Calculated properties

* LuCuO2 [P63/mmc]: DD-RSH-CAM computed E_g 4.89 eV
* CrNiO3 [R-3, No. 148]: MS1 formation energy from the elements -1.69 eV/atom
* Ag3PdNi [P2/m, No. 10], 8 GPa: MACE-MPA-0 (machine-learned potential) lowest ω_opt(Γ) (< 0 if imaginary) 16.88 cm⁻¹
* NbVC [Cmmm, No. 65]: HSE computed E_g 0.00 eV
* Al4P3As [R3m, No. 160]: PET-OMAD-S+D3(BJ) (machine-learned potential) K_0 83 GPa
* RbICl2 [R-3m, No. 166]: DFT-LDA formation energy from the elements -1.37 eV/atom; vs measured: RbICl2 (Pnma): formation enthalpy = -491.3 kJ/mol (powder, reaction calorimetry with aqueous silver nitrate)
* ScHfTaO6 [P42nm], +4.5% uniaxial strain along [100]: r²SCAN lowest ω_opt(Γ) (< 0 if imaginary) 60.79 cm⁻¹, ε_∞ (isotropic average) 4.668, n_∞ (orientational average) 2.160
* InS [Pnnm, No. 58], -1% biaxial strain parallel to (100): r2SCAN+rVV10 mean atomic volume 23.7 Å^3/atom; vs measured: unstrained InS (Pnnm): volume = 23.29 Å³/atom (diffraction)
* α-PbO2-type SnO2 [Pbcn], +3.6% shear strain between [010] and [100]: r²SCAN (remark: without LO-TO splitting) highest optical phonon frequency at Γ 748 cm⁻¹; vs measured: unstrained SnO2 (rutile (cassiterite), P42/mnm): highest zone-centre phonon = 773 cm⁻¹ (Raman)
* hexagonal ZnSe: HSE computed E_g 2.56 eV; vs measured: band gap = 2.8 eV (wurtzite, 0 K, direct)
* LiCuIn2Te2Se2 [Fmm2, No. 42]: r²SCAN mean atomic volume 28.3 Å^3/atom
* Zr6Ni2ON [C2/m, No. 12]: r²SCAN mean atomic volume 16.1 Å^3/atom
* MgZn3Ge4O12 [C2]: rMS-RPBEl effective mass of electrons 0.30 m0
* HfW2O8 [P-3m1], +0.8% biaxial strain in the (0001) plane: HSE06+BSE binding energy E_bind of the lowest momentum-direct exciton 1.383 eV, lowest bright exciton energy 4.069 eV, refractive index at 589 nm including excitonic effects 1.985
* HfPtPdZn [I-4m2, No. 119]: GGA-PBEsol K_0 189 GPa
* CdHfAs2 [R-3m, No. 166]: r2SCAN+SOC mean atomic volume 21.8 Å^3/atom